DFT results

Formula  Space group  Method  Result  measured
Na3MgPu2S6  C2/m  r²SCAN  shortest Mg–S bond length 2.67 angstrom; shortest Pu–S bond length 2.74 angstrom; shortest Na–S bond length 2.89 angstrom  -
V2Zn  Fmmm  r²SCAN  abs. cross section per particle volume (small sphere in water, 400–700 nm) 11 μm²/μm³; abs. cross section per particle volume (small sphere in water, 700–1350 nm) 5.0 μm²/μm³  -
BaSn6Bi2  C2/m  r2SCAN+rVV10  second-order elastic constant C11 61.5 GPa; second-order elastic constant C12 25.2 GPa; second-order elastic constant C13 15.8 GPa; second-order elastic constant C22 71.6 GPa; second-order elastic constant C23 25.2 GPa; second-order elastic constant C33 54.5 GPa  -
SrGa2As2O7  R32  HSE06  theoretical minimum direct band gap 5.52 eV; theoretical band gap with SOC 5.38 eV  -
Mg2FePd9  P4/mmm  r²SCAN  net magnetic moment μ 0.40 μB per atom  -
K4InO3  P-1  HSE06  theoretical minimum direct band gap 2.73 eV; theoretical band gap with SOC 2.64 eV  -
iron tetraphosphide  P21/c  r2SCAN shifted to the HSE06 gap  theoretical absorption onset relative to the band gap 0.47 eV; direct optical absorption onset E_onset at 10 μm⁻¹ 2.30 eV; α_direct at λ = 589 nm 4.8 per μm; photovoltaic efficiency limit of a 0.5 μm film from direct optical transitions 17.7 %  -
cubic strontium nickel molybdate  -  HSE06  largest magnitude of the magnetisation integrated over one Ni-centred atomic sphere 1.72 μB  Sr2NiMoO6 (I4/m): ordered moment = 1.88 μB (for Ni, at 20 K, by neutron diffraction, on a powder)
Sb4O7  P-1  r²SCAN  energy above the hull (EAH) 44 meV atom⁻¹; cohesive energy per atom 4.15 eV/atom; theoretical density 6.08 g/cc; formation energy per atom including spin-orbit coupling -1.398 eV/atom  -
Sc5BeAl4  P4/mmm  r²SCAN  plasma energy 3.15 eV; Fermi velocity vF (rms) 4.35 ×10⁵ m/s; product of electrical resistivity ρ and carrier mean free path λ 23.3 ×10⁻¹⁶ Ω m²; ωp,min 2.46 eV; ħω_p (max) 3.44 eV; ρλ product along the best axis 20.7 ×10⁻¹⁶ Ω m²  -
potassium stannate  Pnma  r²SCAN  shear elastic modulus 24.5 GPa; Young's modulus E 63.6 GPa; transverse contraction ratio 0.30; theoretical density 3.88 g/cc; modulus of hydrostatic compression 50.5 GPa; Ranganathan–Ostoja-Starzewski anisotropy index 1.5  density = 3.83 g/cm³ (X-ray density, X-ray diffraction)
RhCuAl2  P4/mmm  r²SCAN  plasma energy 6.47 eV; Fermi velocity vF (rms) 7.96 ×10⁵ m/s; product of electrical resistivity ρ and carrier mean free path λ 9.72 ×10⁻¹⁶ Ω m²; ωp,min 5.26 eV; ħω_p (max) 7.00 eV; ρλ product along the best axis 8.40 ×10⁻¹⁶ Ω m²  -